First-principles data

Compound, Symmetry, System, experiment, Method, Atomic volume [A^3/atom]
O6 Si2 Zr1, C222, -2.4% biaxial strain in the (001) plane, -, SevenNet-0 (machine-learned potential), 17.3
Al1 Na1 Te2, I4/mcm, at 1 GPa, -, PBEsol, 27.0
SnO2, Pccn, -, SnO2 (P42/mnm): volume 11.92 Å³/atom (diffraction), PET-OMat-S+D3(BJ) (machine-learned potential), 18.4
sinoite (Si2N2O), -, -3% biaxial strain in the (010) plane, unstrained Si2N2O (Cmc21): volume 11.70 Å³/atom (diffraction), PBE+D3(BJ), 11.2